Computed values

Formula; Space group; System; observed; Theory; Remark; Result
Mg2AuGaSe4; I-42m; at 8 GPa; -; MN15; -; atomic volume 22.6 A^3/atom
Si2Ge3C; #8; -; -; DFT-HSE06; -; heat of formation 0.24 eV/atom
Ca2HgI4; #166; -; -; DFT (LDA); -; atomic volume 35.9 A^3/atom
LaIn2BiTe4; #10; (001)-plane biaxial strain: +2.4%; -; DFT (LDA); -; atomic volume 33.7 A^3/atom
indium monosulfide (InS); #58; (100)-plane biaxial strain: +1%; unstrained InS (Pnnm): band gap 1.9 eV (single crystal, 300 K, optical measurements); DFT-HSE06; -; calculated VBM–CBM gap 2.08 eV
Sc4RhPd3; #123; -; -; MACE-MPA-0 (machine-learned potential); -; "Hill-averaged shear modulus G_H 37.23 GPa; modulus of elasticity (Hill average) 100.2 GPa; c11 150.4 GPa; c12 85.52 GPa; c13 89.20 GPa; c33 141.9 GPa"
Na2CdSiSe4; #82; -; -; DFT-r2SCAN; -; "cell parameter a 6.655 Å; cell length c 10.05 Å; mass per unit volume 3.747 g/cc; ⟨d_NN⟩ 2.483 Å"
CaIrAs; P-6m2; -; -; DFT-r2SCAN; -; heat of formation -0.81 eV/atom
TaCo2Al; #123; -; -; DFT (LDA); -; θ_D^el 438.3 K
Pt4Pd4ZnAg; #12; -; -; vdW-DF2; doubtful: it includes the strain energy of another functional's geometry; heat of formation -0.01 eV/atom
Al2ZrO5; #63; -; -; DFT-PBEsol; -; low-frequency dielectric constant 35.8
Bi2SiO5; Cmc21; -1% uniaxial strain along [100]; -; DFT-PBEsol; -; atomic volume 13.8 A^3/atom
CdZn3Se3Te; #25; under uniaxial strain of -1.2% in the [010] direction; -; DFT-HSE06; -; lowest optical phonon frequency at Γ (imaginary shown as negative) 46.93 cm⁻¹
K4CdAs2; #166; P = 4 GPa; -; HSE06@PBE; -; calculated minimum direct band gap 1.703 eV
Y3Sc3RhSi2; P-62m; -; -; PET-MAD-S 1.6 (machine-learned potential); -; "Hill-averaged shear modulus G_H 38.74 GPa; modulus of elasticity (Hill average) 98.70 GPa; c11 116.8 GPa; c12 42.76 GPa; c13 56.76 GPa; c33 109.3 GPa"
PdAu2In4; #166; -; -; r2SCAN+rVV10; -; atomic volume 21.9 A^3/atom